Calculated properties

Within PET-OMat-S (machine-learned potential), Au4Ag5Sn3 in P3m1 ((0001) plane strained biaxially by -2.4%) is found to have a volume of 19.5 Å³/atom.
Within AM05, KScNb2O6 in P4/mmm is found to have a density of states within about 0.2 eV of the Fermi level of 0.507 states/eV per atom.
Within SevenNet-0 (machine-learned potential), B5AlSb6 in Cm is found to have a volume of 19.8 Å³/atom.
Within LDA, Cu3S2Se in P-6m2 is found to have a formation energy of -0.27 eV/atom.
Within PET-OMAD-S (machine-learned potential), Zr3Ti4N7 in C2/m is found to have a volume of 10.4 Å³/atom.
Within PBEsol, As in Pm-3m is found to have a calculated band gap of 0.00 eV. Experimentally, As (Cmce) has a band gap of 0.29 eV (quoted from a scanning tunnelling study).
TiTaS4 in P-3m1 was studied in rev-vdW-DF2, where its lowest optical phonon at the zone centre (negative if imaginary) equals 36.19 cm⁻¹.
In3N2Sb in Imm2 was studied in PBEsol, where its volume equals 20.2 Å³/atom.
KCoO2 in I-4 (+1.5% biaxial strain in the (001) plane, other dimensions held) was studied in PBEsol+U, where its calculated smallest direct gap equals 1.193 eV.
La2Tl2V3O10 in I4/mmm was studied in r2SCAN, where its largest spin moment on one atom equals 0.990 μB.
Within PBE, α-NaS in P-62m (+2.4% biaxial strain in the (0001) plane, other dimensions held) is found to have a mean distance to the nearest neighbour of 2.551 Å, a shortest distance from Na to its first shell of neighbours of 2.913 Å and a longest distance from Na to its first shell of neighbours of 3.008 Å.
Within PET-OMAD-S (machine-learned potential), MoPt2 in Immm ((001) plane strained biaxially by +2.4%) is found to have an energy relative to the unstrained cell of 27.67 meV/atom and a mean in-plane stress, positive in tension of 12.10 GPa.
Within WC, a sheet of FePS3 is found to have a work function of 4.87 eV.
Within LDA, Janus SnSSe in P3m1 is found to have a calculated band gap of 0.57 eV. As measured, SnSSe (alloy, P-3m1) has a band gap of 1.59 eV (nanostructure, diffuse reflectance).
Within r2SCAN, TiMo3CN3 in P3m1 (-1.5% biaxial strain in the (11-20) plane) is found to have a strain normal to the (11-20) plane of 1.055 %.
InGa2As2Sb in P3m1 was studied in LDA, where its formation energy equals -0.19 eV/atom.
MgCu2-type BaPt2 was studied in PBE, where its density of states within about 0.2 eV of the Fermi level equals 0.555 states/eV per atom, its shear modulus (Hill average) equals 41.29 GPa, its Young's modulus (Hill average) equals 109.2 GPa, its elastic constant C11 equals 150.6 GPa, its elastic constant C12 equals 79.00 GPa and its elastic constant C44 equals 45.43 GPa.
Au2Cu in P-3m1 (+0.75% biaxial strain in the (0001) plane) was studied in SevenNet-l3i5 (machine-learned potential), where its volume equals 16.4 Å³/atom.
LiOH in P4/nmm ((001) plane strained biaxially by -1%) was studied in HSE06@PBE, where its calculated band gap equals 6.20 eV.
Within PBE, cubic ZrO2 is found to have a density of 6.163 g/cm³, a mean distance to the nearest neighbour of 2.209 Å, a lattice constant a of 5.102 Å and a shortest distance from Zr to another atom of 2.209 Å. In experiments on it, the density is 6.09 g/cm³ (cubic fluorite) and a = 5.065 Å (cubic).
ZrMoCN in R3m was studied in PBE, where its lattice constant a equals 3.184 Å, its lattice constant c equals 15.51 Å, its density equals 7.801 g/cm³ and its mean distance to the nearest neighbour equals 2.215 Å.
TiCoSi in Pnma was studied in SevenNet-l3i5 (machine-learned potential), where its volume equals 12.9 Å³/atom.
TaSbO5 in I4mm was studied in r2SCAN, where its volume equals 18.4 Å³/atom.
TiGe in F-43m was studied in LDA, where its energy relative to the P63/mmc structure equals 656.2 meV/atom.
Within MACE-MPA-0+D3(BJ) (machine-learned potential), In3GaP4 in P-43m (-2% uniaxial strain parallel to [110]) (remark: without LO-TO splitting) is found to have a highest zone-center phonon of 333 cm-1.
CeYCo4Si4 in C2/m ((001) plane strained biaxially by +1%) was studied in PET-OMat-S (machine-learned potential), where its volume equals 15.1 Å³/atom.
Mn in Im-3m was studied in optB88-vdW (remark: not the ground state), where its elastic constant C12 equals 235.5 GPa, its elastic constant C44 equals 126.5 GPa, its largest spin moment on one atom equals 0.677 μB and its Poisson's ratio (Hill average) equals 0.416. In experiments on Mn (cubic), the Poisson's ratio is 0.24. In experiments on Mn (α, I-43m), the ordered moment is 1.99 μB (for Mn, site II, noncollinear antiferromagnetic state, Freeman-Watson form factor, neutron diffraction).
Within PBEsol, Al3As2Sb in P3m1 (-4.5% biaxial strain in (11-20), no Poisson relaxation) is found to have an energy relative to the unstrained cell of 54.19 meV/atom and a mean in-plane stress, positive in tension of -8.327 GPa.
Cu2InGaO4 in P-3m1 (+1% biaxial strain in the (10-10) plane) was studied in PBE, where its volume equals 13.0 Å³/atom.
Within optB86b-vdW, ZrTiSi2 in P2/m is found to have a density of states within about 0.2 eV of the Fermi level of 0.516 states/eV per atom and a mean Fermi velocity of 3.859 10⁵ m/s.
Within LDA, Sb3As5O12 in P1 is found to have a calculated smallest direct gap of 3.060 eV.
GaAl2N2P in P2_1 (+2% uniaxial strain parallel to [100]) was studied in GLLB-SC, where its calculated smallest direct gap equals 4.131 eV.